DFT results

formula  symmetry  system  method  remark  result  observed
indium vanadate-I  -  C at the O position (C_O) (site 4 of 5), 1 in every 16 substituted  HISS  -  computed widest gap near the Fermi level 3.490 eV; computed gap between filled and empty levels 3.490 eV; net spin moment of the cell 2 μB  -
ordered In0.5Ga0.5Se  Pmma, orthorhombic  Cd at the In position (Cd_In), 1 in every 8 substituted  DD-r2SCANH  -  computed widest gap near the Fermi level 1.025 eV; computed gap between filled and empty levels 0.000 eV  -
ordered Hg0.25Zn0.75S0.75Te0.25  P3m1, trigonal  Se at the Te position (Se_Te), 1 in every 4 substituted  HSE06 hybrid DFT  -  computed widest gap near the Fermi level 0.981 eV; computed gap between filled and empty levels 0.981 eV  -
ordered BeSe0.5Te0.5  P-4m2, tetragonal  -  HSE06 hybrid DFT  -  computed widest gap near the Fermi level 2.623 eV; computed gap between filled and empty levels 2.623 eV  -
rhombohedral beta-CuCNS  -  Ni at the Cu position (Ni_Cu), 1 in every 8 substituted  vdW-DF2  doubtful: the moment doesn't fit the electron count, so bands are partly filled on this k-mesh  computed widest gap near the Fermi level 1.735 eV; computed gap between filled and empty levels 0.000 eV  undoped CuCNS (beta, hexagonal (rhombohedral), R3m): band gap 3.6 eV (powder, UV-visible absorption)
Sr6SeTe5  C2/m, monoclinic  Cl at the Te position (Cl_Te) (site 1 of 3), 1 in every 15 substituted  WC  -  computed widest gap near the Fermi level 2.086 eV; computed gap between filled and empty levels 0.000 eV  -
ZnFrAs  P63/mmc, hexagonal  -  HSE06 hybrid DFT  -  computed widest gap near the Fermi level 0.684 eV; computed gap between filled and empty levels 0.684 eV  -
LuVO4 (lutetium orthovanadate)  C2/c, monoclinic  Sb at the vanadium position (Sb_V), 1 in every 4 substituted  RS-DDH  -  computed widest gap near the Fermi level 4.944 eV; computed gap between filled and empty levels 4.944 eV  undoped LuVO4 (I41/amd): band gap 3.8 eV (single crystal)
Li5NBr2  Immm, orthorhombic  neutral antisite N on the Br sublattice (N_Br), calculated in a cell of 40 atoms  vdW-DF-C09  -  computed widest gap near the Fermi level 1.884 eV; computed gap between filled and empty levels 0.112 eV  -
Al2CaS2Se2  Cccm, orthorhombic  neutral Se vacancy defect (Vac_Se), calculated in a cell of 56 atoms  mTASK  -  computed widest gap near the Fermi level 3.846 eV; computed gap between filled and empty levels 3.846 eV  -
Cu3BaO4  Cmmm, orthorhombic  -  mBEEF  -  computed widest gap near the Fermi level 0.636 eV; computed gap between filled and empty levels 0.636 eV  -
Ga4BaO7  Pmn21, orthorhombic  Cd at the Ga position (Cd_Ga) (site 1 of 2), 1 in every 16 substituted  HSEsol  -  computed widest gap near the Fermi level 2.643 eV; computed gap between filled and empty levels 1.662 eV; net spin moment of the cell 1 μB; largest spin moment on one atom 0.707 μB  -